DFT results

At the r2SCAN+SOC level, Au substituting for Pd in Ta3Pd2 (I4/mmm) (10% Au) shows a DOS near E$_F$ (about ±0.4 eV) of 0.682 states/eV per atom. According to PET-OMat-S (machine-learned potential), a Ti substitutional on Co ($\mathrm{Ti_{Co}}$) in fluorite-type cobalt disilicide (Fm$\bar{3}$m) (site fraction 1/8) has a substitution energy of 1.19 eV. At the PBEsol+DMFT level, a vanadium substitutional on Cr in Au$_2$Pd$_3$Cr (P2/m) (site fraction 1/4) shows a largest persistent d-electron local moment in the paramagnet of 4.305 Bohr magnetons and a largest instantaneous d-shell moment m$_{inst}$ of 4.396 Bohr magnetons. According to HSE06, the (001) surface of Sc2W2C3 (C2/m) (10.3 Å film) has a calculated bandgap energy of 0.00 eV. According to PBEsol, MgSr$_3$Ba$_4$Si$_4$ (Pm) has a G$_H$ of 17.02 GPa, a VRH Young's modulus of 43.16 GPa, a highest phonon frequency at q = 0 for the cell used in the calculation of 234.5 cm-1, an E$_{mix}$ (ref. BaSrSi and BaMgSi, both Pnma) of 16.27 meV per atom, a ν$_H$ of 0.268 and a polycrystalline longitudinal elastic wave velocity v$_l$ of 3.650 km s⁻¹. At the HSE06 level, Cu$_2$SiS$_3$ (Imm2) shows a calculated direct gap E$_g$,dir of 1.232 eV. Measurements on Cu2SiS3 (Cc) find a band gap of 2.56 eV (powder). At the HSEsol level, the (010) VTi$_2$WC$_4$ surface (C2/m) (slab thickness = 4.5 Å) shows a work function of 4.40 eV. At the N12 level, the (100) surface of MgZn2WN4 (I-42m) (11.7 Å film) shows a calculated direct gap E$_g$,dir of 0.337 eV. According to B3LYP, Os$_4$Sb$_4$Te$_3$S (P1) (remark: doubtful: it includes the strain energy of another functional's geometry) has an E$_{mix}$ (ref. OsSbTe and OsSbS, both P21/c) of 41.28 meV per atom. According to LDA, the (101) surface of TiNb2Si2 (P4/mbm) (9.2 Å film) (remark: doubtful: it includes the strain energy of another functional's geometry) has an E$_{surf}$ of 2.97 J m⁻². At the rVV10 level, the (110) W$_3$Fe surface (Fm$\bar{3}$m) (slab thickness = 8.7 Å) shows a work function of 5.05 eV. At the LDA level, a Co substitutional on Cu ($\mathrm{Co_{Cu}}$) in Al$_6$CuAg (Fm$\bar{3}$m) (site fraction 1/4) (remark: doubtful: it includes the strain energy of another functional's geometry) shows a substitution energy of -0.49 eV. According to r²SCAN, fluorite-type magnesium fluoride has a volume of 9.8 Å^3/atom. In experiments on MgF2 (P42/mnm), the volume is 10.73 Å³/atom (diffraction). According to r2SCAN+SOC, a neutral Mg vacancy ($\mathrm{V_{Mg}}$) in Al$_7$La$_3$Mg$_2$ (R$\bar{3}$m) (supercell size: 48 atoms, reference: pure elements) (remark: doubtful: it includes the strain energy of another functional's geometry) has an energy of formation of 0.72 eV. At the PBEsol level, the (11$\bar{2}$0) V$_2$CS surface (R$\bar{3}$m) (slab thickness = 9.1 Å) shows a work function of 4.32 eV. According to r2SCAN-L, the (110) ZnSc$_2$Mg surface (P4mm) (slab thickness = 4.4 Å) has a DOS near E$_F$ (about ±0.2 eV) of 1.243 states/eV per atom. According to rVV10, Nb$_4$Se$_7$S (P3m1) has a volume of 22.4 Å^3/atom. At the r2SCAN+SOC level, a Cd substitutional on Pd ($\mathrm{Cd_{Pd}}$) (15-fold site) in Pd$_{12}$Ca (P6/mmm) (8.33% Cd doping) (remark: doubtful) shows a DOS near E$_F$ (about ±0.4 eV) of 1.151 states/eV per atom. At the MS-PBEl level, a (110) slab of GaTaO$_4$ (gallium tantalate) (C2/m) (slab thickness = 3.6 Å) shows a valence band maximum below the vacuum level of 7.28 eV. At the optPBE-vdW level, a Ga substitutional on Zn ($\mathrm{Ga_{Zn}}$) (site 2 of 2) in Zn$_3$Cs$_2$S$_4$ (Ibam) (site fraction 1/12) shows a total magnetic moment per cell of 0.999 Bohr magnetons and a maximum local spin moment of 0.267 Bohr magnetons. According to BEEF-vdW, the (111) Ru$_6$Nb$_2$B surface (Fm$\bar{3}$m) (slab thickness = 13.6 Å) (remark: doubtful: it includes the strain energy of another functional's geometry) has an E$_{surf}$ of 2.75 J m⁻². At the PBEsol level, a neutral Ba vacancy ($\mathrm{V_{Ba}}$) in SnRuBa$_2$O$_6$ (Fm$\bar{3}$m) (30-atom host supercell) shows a mean outward displacement of first-shell atoms from the defect site of 0.070 Å and a max. displacement of host atoms of 0.107 Å. According to r²SCAN, the (001) Ta$_3$Hf$_2$ surface (C2/m) (slab thickness = 8.7 Å) has an avg. NN distance r$_{NN}$ of 2.753 Å, a slab thickness d between the centres of the outermost atoms of 8.008 Å and a shortest interatomic contact of 2.654 Å. According to r²SCAN, a H substitutional on O ($\mathrm{H_{O}}$) in AgBO$_2$ (silver metaborate) (I$\bar{4}$2d) (site fraction 1/16) has a ⟨d$_{NN}$⟩ (dopant site, 2-fold coordination) of 1.858 Å and a per-atom volume change ΔV/V$_0$ of 5.279 %. According to r2SCAN+SOC, the (110) Pt$_2$Mo surface (Immm) (slab thickness = 9.0 Å) has a work function of 5.29 eV. At the HSE06 level, the (110) Cu$_2$Sr$_3$Ba surface (C2/m) (slab thickness = 12.5 Å) shows a DOS near E$_F$ (about ±0.2 eV) of 0.704 states/eV per atom. At the PBEsol+D3(BJ) level, the (100) surface of Cd5Se2Te3 (Imm2) (6.7 Å film) shows an electron affinity (EA) of 3.84 eV. At the r2SCAN+D3(BJ)-ATM level, the (100) Ruddlesden-Popper ZrBa$_2$O$_4$ surface (I4/mmm) (slab thickness = 8.3 Å) shows a valence band maximum below the vacuum level of 3.91 eV. According to SG4, neutral B at an interstitial site ($\mathrm{B_{i}}$) in Rh$_3$Ca$_2$As (R$\bar{3}$m) (supercell size: 24 atoms, reference: pure elements) (remark: doubtful: it includes the strain energy of another functional's geometry) has an energy of formation of 1.34 eV. At the PET-OMat-S (machine-learned potential) level, PdLaGe$_2$ (Cmcm) shows an incompressibility of 84 GPa. According to MS1, neutral H at an interstitial site ($\mathrm{H_{i}}$) in RhRuTi$_2$ (Fm$\bar{3}$m) (supercell size: 32 atoms, reference: pure elements) (remark: doubtful: it includes the strain energy of another functional's geometry) has an energy of formation of 0.33 eV. According to r²SCAN, WV$_3$C$_4$ (Fmm2) (remark: doubtful: the cells may be in different spin or electronic states, so their differences needn't come from the stated change) has an E$_{mix}$ (ref. VC and WC, both P$\bar{6}$m2) of 39.97 meV per atom.